Computed values

formula & space group & case & experiment & method & volume [Å³ per atom] \\
\hline
NaGaSi & #194 & - & - & DFT-HSE06 & 22.9 \\
ZnSnP2 & #115 & at 2 GPa & - & DFT-PBEsol & 21.7 \\
γ-CsPbI3 & - & -1% biaxial strain in the (001) plane & unstrained CsPbI3 (Pnma): volume 44.39 Å³/atom (293 K, diffraction) & DFT-HSE06 & 46.9 \\
GaSH & #1 & - & - & PET-OMat-S+D3(BJ) (machine-learned potential) & 18.4 \\
Hf2ZrGa3 & #65 & +0.75% biaxial strain in the (001) plane & - & rMS-RPBEl & 18.4 \\
ScZrGa4 & #216 & - & - & DFT-r2SCAN & 17.1 \\
In2ScAlO6 & #148 & - & - & DFT-r2SCAN & 11.2 \\
SrHfO3 & #167 & - & - & DFT-r2SCAN & 13.7 \\
In5Si & P2/m & - & - & PET-OMat-S (machine-learned potential) & 26.0 \\
ordered W0.625Mo0.375 & #6 & - & - & DFT-r2SCAN & 16.0 \\
Hf2TaSi6 & #21 & - & - & DFT-PBEsol & 15.2 \\
AgInCl4 & #82 & - & - & PET-MAD-S 1.6+D3(BJ) (machine-learned potential) & 28.6 \\
TaWSe2Te2 & #156 & - & - & r2SCAN+rVV10 & 24.0 \\
Pd2Cl5F3 & Cm & -3.6% biaxial strain in the (001) plane & - & CHGNet 0.3.0 (machine-learned potential) & 20.6 \\
Cs2TeCl4Br2 & #139 & - & - & WC & 32.7 \\
Cr3Si-type Ti3Pt & - & +2% biaxial strain in the (111) plane & unstrained Ti3Pt (Pm-3n): volume 15.91 Å³/atom (diffraction) & PET-OMAD-S (machine-learned potential) & 15.8 \\
TiRh2 & #194 & - & - & DFT-HSE06 & 14.1 \\
MgAgSe2O6 & #12 & - & - & HSE12 & 14.8 \\
MgZnO2 & P-6m2 & - & - & DFT-PBEsol & 11.2 \\
C6N4 & #14 & - & - & HSE06+D3(BJ) & 15.6 \\
HfWC & #157 & - & - & DFT (LDA) & 13.4 \\
Li5BrI4 & I4/mmm & - & - & PET-MAD-S 1.6 (machine-learned potential) & 25.8 \\
ordered CdS0.25Se0.75 & #31 & at 1.5 GPa & - & DFT-HSE06 & 27.3 \\
ordered CdS0.6Se0.4 & #119 & +2% uniaxial strain along [001] & - & DFT (LDA) & 24.9 \\
Mg2Bi2O7 & #12 & - & - & MS2 & 14.9 \\
Cu3PSe4 & #215 & +0.5% biaxial strain in the (001) plane & unstrained Cu3PSe4 (Pmn21): volume 20.39 Å³/atom (diffraction) & SevenNet-l3i5 (machine-learned potential) & 21.1 \\
Ba2TaO4 & #139 & at 2 GPa & - & OFR2 & 15.5 \\
YScSeS & Cm & - & - & HISS & 20.7 \\
PbSe2 & #140 & +1.5% uniaxial strain along [100] & - & optB88-vdW & 28.8 \\
Zr2TiS3H3Br3 & Cm & - & - & optPBE-vdW & 18.0 \\
ordered Cd0.75Zn0.25Se & #121 & - & - & Stillinger-Weber (force field) & 26.4 \\
Sn5SiAs6 & #8 & - & - & rVV10 & 28.3 \\